Calculated properties

formula & symmetry & system & measured & functional & remark & result \\
\hline
Sr$_3$Fe$_2$GaO$_9$ & P-3m1 & vanadium replacing Fe, 1 out of 6 & - & PBEsol+DMFT & - & largest persistent d-electron local moment in the paramagnet 3.765 μ_B; maximum instantaneous local moment of a d shell 3.922 μ_B \\
GaAl$_2$As$_3$ & Cmc2$_1$ & - & - & PBEsol & - & harmonic average of the effective mass of holes over crystal directions 0.226 m0; Voigt–Reuss–Hill shear modulus 38.80 GPa; E$_{VRH}$ 98.64 GPa; ν (Hill average) 0.271; empirical-model Hv 5.859 GPa \\
Ba3NiSb2O9 & P-3m1 & - & - & r²SCANh & - & theoretical largest spacing between adjacent energy levels near the Fermi level 1.863 eV; theoretical gap between the highest occupied and lowest unoccupied levels 1.863 eV; largest atomic spin magnetic moment 1.760 μ_B \\
LaCoC & P42/mmc & neutral H interstitial, 24-atom cell, from the pure elements & - & optB86b-vdW & doubtful: it includes the strain energy of another functional's geometry & E$_{form}$ -0.54 eV \\
Yb$_2$CN$_2$O$_2$ & P-3m1 & B replacing C ($\mathrm{B_{C}}$), 1 out of 4 & - & HSE06 & - & energy of substitution 1.04 eV \\
AgInSe2 & Pna21 & (100) surface, 3.7 Å film & - & optB88-vdW & - & CBM depth below vacuum 3.93 eV \\
rock-salt LuS & Fm-3m & - & volume 19.12 Å³/atom (diffraction) & vdW-DF-cx & - & mean atomic volume 19.0 Å3/atom \\
Sb$_2$Te$_3$Se$_2$ & Cm & - & - & GW (G0W0 from r²SCAN) & doubtful & theoretical VBM–CBM gap 0.47 eV \\
VOF (vanadium(III) oxyfluoride) & P4$_1$2$_1$2 & (0 0 1) surface, 7.6 Å thick & - & HSE12 & - & theoretical VBM–CBM gap 2.96 eV \\
Sc$_5$InAl$_2$ & I4/mcm & neutral In on the Sc site ($\mathrm{In_{Sc}}$) (12-fold site), 32-atom host supercell & - & HSE06 & - & electronic DOS in a window of about ±0.4 eV centered on the Fermi energy 0.655 states/eV per atom \\
stishovite (silicon dioxide) & - & (1 0 0) surface, 8.4 Å thick & SiO2 (amorphous): ionisation energy 9.4 eV & HSE06@PBE & - & VBM depth below vacuum 10.01 eV \\
Ga$_5$AlAs$_3$Sb$_3$ & Pm & neutral Al on the As site ($\mathrm{Al_{As}}$) (site 2 of 3), relative to the pure elements, supercell of 24 atoms & - & HSE06 & doubtful: it includes the strain energy of another functional's geometry & E$_{form}$ 2.40 eV \\
GaGe$_2$Bi(1 1 0) surface & I-42d & 4.2 Å thick & - & r2SCAN & - & electronic DOS in a window of about ±0.2 eV centered on the Fermi energy 0.261 states/eV per atom \\
InAl$_5$SbAs$_5$ & Pm & - & - & r2SCAN & - & mixing energy relative to InAl$_5$Sb$_6$ and InAl$_5$As$_6$ in the Pm structure 23.34 meV atom⁻¹ \\
BaCuBiSe$_3$ & P2$_1$/m & - & - & HSEsol & - & theoretical E$_g$^dir 1.467 eV \\
Pt5Ni7 & C2/m & - & - & PBEsol & - & cell parameter a 7.369 Å; unit-cell parameter b 7.445 Å; c-axis length 5.787 Å; density 15.31 g/cm^3; mean nearest-neighbour distance 2.533 Å; β (conventional cell) 108.7 ° \\